At the r2SCAN+rVV10 level, ClF$_2$GeNa in P2$_1$/m shows a ΔE$_f$ of -2.18 eV atom⁻¹.
According to r2SCAN meta-GGA, B$_3$IrPt$_2$ in C2/m has a net spin moment of 0.00 μB/atom.
According to r2SCAN+rVV10, for the best-conducting or the mean polarisation, PdSeTe in P3m1 has a ħω_p of the lowest plasmon (most conductive polarisation or polarisation average) of 19.76 eV.
At the r2SCAN meta-GGA level, CaPbI4 in Pmma shows an energy separation to the next band at the valence band maximum of 0.66 eV, a smallest splitting between the lowest and next conduction bands near the conduction band minimum of 1.09 eV, a minimum VB1–VB2 splitting over states near the VBM of 0.41 eV and a r²SCAN mean in-plane hole mass of 0.95 m_e.
At the r2SCAN+rVV10 level, CaCl$_2$O$_4$ in Ccce shows a net spin moment of 0.00 μB/atom.
According to r2SCAN+rVV10, Al$_2$As$_2$Mg in R$\bar{3}$m has a net spin moment of 0.00 μB/atom.
According to r2SCAN meta-GGA, monoclinic In$_2$GaAlP$_4$ in Pc, no. 7 (remark: without LO-TO splitting) has a highest optical phonon frequency at Γ of 430 cm⁻¹.
According to r2SCAN+rVV10, Br$_6$HfRb$_2$ in I4/m has a ρ of 4.66 g/cm³, a formation energy ΔE$_{cp}$ relative to the most competing phases of -83 meV atom⁻¹ and a cohesive energy E$_c$ of 3.78 eV atom⁻¹.
At the r2SCAN+rVV10 with independent particles and r2SCAN+rVV10's gap level, CsPdPtSe$_3$ in C2/m (gap: own, wavelength: 589, thickness: 500) shows a high-frequency dielectric constant ε$_∞$ in the independent-particle approximation of 11.88.
According to r2SCAN+rVV10, Li$_3$PS$_4$ in I$\bar{4}$3m has a ρ of 2.13 g/cm³, a formation energy ΔE$_{cp}$ relative to the most competing phases of 54 meV atom⁻¹ and a cohesive energy E$_c$ of 3.60 eV atom⁻¹.
At the r2SCAN meta-GGA level, HgMg$_2$Sr$_2$ in I4/mmm shows a ΔE$_f$ of -0.25 eV atom⁻¹.
At the r2SCAN meta-GGA level, CsH in Cmcm shows a ρ of 3.73 g/cm³ and a formation energy ΔE$_{cp}$ relative to the most competing phases of 23 meV atom⁻¹. Experimentally, CsH (cubic, Fm-3m) has a density of 3.42 g/cm³ (298 K).
At the r2SCAN meta-GGA level, tetragonal CaO$_3$Si perovskite in I4/mcm shows a ΔE$_f$ of -3.08 eV atom⁻¹. As measured, CaO3Si (wollastonite, P-1) has a formation enthalpy of -1631.5 kJ/mol (298 K, assessed for consistency with phase equilibria).
According to r2SCAN meta-GGA, dyscrasite (Ag$_3$Sb) in Pmm2 has a ΔE$_f$ of 0.12 eV atom⁻¹. Experiment gives Ag3Sb (Pmm2) a formation enthalpy of 0.841 kJ/mol (298.15 K, solid-state galvanic cell).
According to r2SCAN meta-GGA, Ge$_7$LaRh$_2$ in Cmcm has a V/N of 19.9 A^3/atom.
At the r2SCAN meta-GGA level, B$_3$N$_3$O$_4$Si$_2$ in P1 shows a net spin moment of 0.00 μB/atom.
At the GGA-PBE level, CoSi$_2$Ta$_2$ in Immm shows a theoretical band gap of 0.00 eV.
At the HSE06 hybrid DFT level, F$_2$Hg in Pnma shows a theoretical minimum vertical gap between the valence and conduction bands of 2.66 eV.
At the r2SCAN meta-GGA level, CaF$_6$Si in R$\bar{3}$m shows a theoretical minimum vertical gap between the valence and conduction bands of 8.63 eV.
According to a calculation of effective masses (r2SCAN on HSE06's structure, without spin-orbit coupling), Pt$_2$S$_3$Tl in P$\bar{3}$m1 has a mean hole effective mass m$_h$* of 0.97 m_e, an electron DOS mass of 1.84 m_e, a lightest principal electron mass of 0.50 m_e, an effective electron mass m$_n$* in the direction of largest mass of 0.58 m_e, an interband spacing to the next-higher band at the electron band edge of 0.64 eV and a hole density-of-states effective mass of 2.39 m_e.
At the r2SCAN+rVV10 level, AlAu$_7$Cu$_2$O$_2$Pt in P3m1 shows a net spin moment of 0.00 μB/atom.
At the r2SCAN meta-GGA level, Al$_5$N$_{24}$Zr$_{19}$ in P3m1 shows a net spin moment of 0.00 μB/atom.
At the PBEsol, from the Fermi surface level, Ge$_8$Rh$_3$Ru$_3$ in C2 shows a mean plasma energy ħω_p of 2.00 eV.
According to PBEsol, with the gap widened to HSE06's, B1 OZn (carriers: electrons) has an ε$_∞$ (scissor-corrected to the HSE06 gap) of 4.6 and a static relative permittivity ε$_r$ with the bandgap opened to match HSE06 of 27.2.